C9H8BrNO in P-1, at 8 GPa by r2SCAN+D3(BJ) → unit cell dimension a 6.849 Å, lattice parameter b 6.940 Å, c lattice constant 8.393 Å, crystallographic density D_x 2.397 g/cm3, mean distance to the closest neighbouring atom 1.175 Å, shortest C–neighbor distance in the first coordination shell 1.074 Å [experiment: C9H8BrNO (P-1): a = 7.471, b = 7.526, c = 9.411 Å (298 K, X-ray diffraction, on the paper's own axes)]
GaZn2Cu5 in I4/mmm, [110] axis strained uniaxially by +2.4% by r²SCAN → unit cell dimension a 3.851 Å, c lattice constant 13.34 Å, crystallographic density D_x 8.699 g/cm3, mean distance to the closest neighbouring atom 2.535 Å, shortest Zn–neighbor distance in the first coordination shell 2.535 Å, longest Zn–neighbour distance in the first coordination sphere 2.731 Å
Pt4Zr2HfSb4 in I-42m by HSE06 → unit cell dimension a 6.337 Å, c lattice constant 12.48 Å, crystallographic density D_x 10.79 g/cm3, mean distance to the closest neighbouring atom 2.693 Å
SnTi2Hf2S10 in C2/m, (100) in-plane biaxial strain of +0.8% by r2SCAN+D3(BJ) → unit cell dimension a 21.79 Å, lattice parameter b 3.576 Å, c lattice constant 8.537 Å, crystallographic density D_x 4.604 g/cm3, mean distance to the closest neighbouring atom 2.464 Å, shortest Ti–neighbor distance in the first coordination shell 2.391 Å
In3P2As in Immm by r²SCAN → unit cell dimension a 3.914 Å, lattice parameter b 5.573 Å, c lattice constant 11.83 Å, crystallographic density D_x 6.195 g/cm3, mean distance to the closest neighbouring atom 2.741 Å
InPbCsCl6 in P312, (0001) in-plane biaxial strain of -0.75% by HSE06 → unit cell dimension a 7.158 Å, c lattice constant 7.611 Å, crystallographic density D_x 3.283 g/cm3, mean distance to the closest neighbouring atom 2.686 Å, shortest Cl–neighbor distance in the first coordination shell 2.536 Å, longest Cl–neighbour distance in the first coordination sphere 2.536 Å
perovskite-type Rh3LaB by PBEsol → unit cell dimension a 4.224 Å, crystallographic density D_x 10.10 g/cm3, mean distance to the closest neighbouring atom 2.287 Å [experiment: a = 4.251 Å (powder)]
Al3GaN4 in Imm2 by r²SCAN → unit cell dimension a 3.299 Å, lattice parameter b 8.532 Å, c lattice constant 5.715 Å, crystallographic density D_x 4.268 g/cm3, mean distance to the closest neighbouring atom 1.900 Å
HfZnO3 in R-3 by r²SCAN → unit cell dimension a 5.326 Å, c lattice constant 14.02 Å, crystallographic density D_x 8.440 g/cm3, mean distance to the closest neighbouring atom 2.028 Å
Ga4Cu8Gd3 in P63mc by PBE+U → unit cell dimension a 8.838 Å, c lattice constant 7.391 Å
SeF6 in Im-3m, under 6 GPa pressure by HSE06+D3 → unit cell dimension a 5.617 Å, crystallographic density D_x 3.617 g/cm3, mean distance to the closest neighbouring atom 1.684 Å, mean distance d_avg of the 6 nearest atoms from the Se site 1.684 Å
Pd2SrAsP3 in Imm2, (010) in-plane biaxial strain of -1.6% by r²SCAN → unit cell dimension a 5.595 Å, lattice parameter b 7.081 Å, c lattice constant 7.008 Å, crystallographic density D_x 5.601 g/cm3, mean distance to the closest neighbouring atom 2.386 Å, shortest As–neighbor distance in the first coordination shell 2.279 Å
CdPbSTe in R3m, (0001) in-plane biaxial strain of -1.5% by HSE06 → unit cell dimension a 4.188 Å, c lattice constant 42.15 Å, crystallographic density D_x 7.460 g/cm3, mean distance to the closest neighbouring atom 2.927 Å, shortest Cd–neighbor distance in the first coordination shell 2.780 Å, longest Cd–neighbour distance in the first coordination sphere 3.039 Å
Ta4Ni in Fmmm by r²SCAN → unit cell dimension a 3.484 Å, lattice parameter b 4.410 Å, c lattice constant 21.59 Å, crystallographic density D_x 15.67 g/cm3, mean distance to the closest neighbouring atom 2.668 Å
gamma-TaNO, (100) in-plane biaxial strain of +1.6% by HSE06 → unit cell dimension a 12.91 Å, lattice parameter b 3.915 Å, c lattice constant 6.814 Å, crystallographic density D_x 8.589 g/cm3, mean distance to the closest neighbouring atom 1.949 Å, shortest O–neighbor distance in the first coordination shell 1.919 Å [experiment: TaNO (C2/m): a = 12.931, b = 3.874, c = 6.698 Å (powder X-ray diffraction, on the paper's own axes)]
TaNbGaC in Pm by r²SCAN → unit cell dimension a 5.377 Å, lattice parameter b 3.102 Å, c lattice constant 7.087 Å, crystallographic density D_x 10.33 g/cm3, mean distance to the closest neighbouring atom 2.334 Å, β angle of the conventional unit cell 104.6 degrees
PdAg2O2 in Immm by r²SCAN → unit cell dimension a 3.014 Å, lattice parameter b 4.557 Å, c lattice constant 9.935 Å, crystallographic density D_x 8.620 g/cm3, mean distance to the closest neighbouring atom 2.140 Å, shortest Ag–neighbor distance in the first coordination shell 2.279 Å [experiment: a = 3.008, b = 4.555, c = 9.898 Å (diffraction, on the paper's own axes)]
Ta2Sn3Te10 in P-3m1, +2% biaxial strain in the (0001) plane by r2SCAN+D3(BJ) → unit cell dimension a 4.040 Å, c lattice constant 33.13 Å, crystallographic density D_x 7.071 g/cm3, mean distance to the closest neighbouring atom 2.901 Å, shortest Te–neighbor distance in the first coordination shell 2.857 Å, longest Te–neighbour distance in the first coordination sphere 2.933 Å
C14H24Ge2 in C2/m, under 2 GPa pressure by HSE06+D3 → unit cell dimension a 13.45 Å, lattice parameter b 10.19 Å, c lattice constant 5.381 Å, crystallographic density D_x 1.596 g/cm3, mean distance to the closest neighbouring atom 1.133 Å, shortest H–neighbor distance in the first coordination shell 1.080 Å
Hf2S2SeTe in Cm, under 2 GPa pressure by r2SCAN+D3(BJ) → unit cell dimension a 13.57 Å, lattice parameter b 3.702 Å, c lattice constant 6.385 Å, crystallographic density D_x 7.236 g/cm3, mean distance to the closest neighbouring atom 2.592 Å, shortest Te–neighbor distance in the first coordination shell 2.852 Å
Sb3S3O2 in I4/mmm, -1.5% biaxial strain in the (001) plane by r2SCAN+D3(BJ) → unit cell dimension a 3.762 Å, c lattice constant 41.53 Å, crystallographic density D_x 5.576 g/cm3, mean distance to the closest neighbouring atom 2.318 Å, shortest Sb–neighbor distance in the first coordination shell 2.251 Å, longest Sb–neighbour distance in the first coordination sphere 2.676 Å
Ge2Sb2Se5 in P-3m1, [1-100] axis strained uniaxially by +0.5% by rev-vdW-DF2 → unit cell dimension a 4.022 Å, c lattice constant 32.64 Å, crystallographic density D_x 5.707 g/cm3, mean distance to the closest neighbouring atom 2.775 Å, shortest Ge–neighbor distance in the first coordination shell 2.647 Å, longest Ge–neighbour distance in the first coordination sphere 2.834 Å
Ge2SSe3 in Cm by r2SCAN+D3(BJ) → unit cell dimension a 11.03 Å, lattice parameter b 6.060 Å, c lattice constant 6.155 Å, crystallographic density D_x 4.021 g/cm3, mean distance to the closest neighbouring atom 2.302 Å, β angle of the conventional unit cell 123.7 degrees
ZrBi2Ag2O4Se2 in I4/mmm, (001) in-plane biaxial strain of -0.75% by r²SCAN → unit cell dimension a 3.804 Å, c lattice constant 25.06 Å, crystallographic density D_x 8.673 g/cm3, mean distance to the closest neighbouring atom 2.446 Å, shortest O–neighbor distance in the first coordination shell 2.271 Å, longest O–neighbour distance in the first coordination sphere 2.689 Å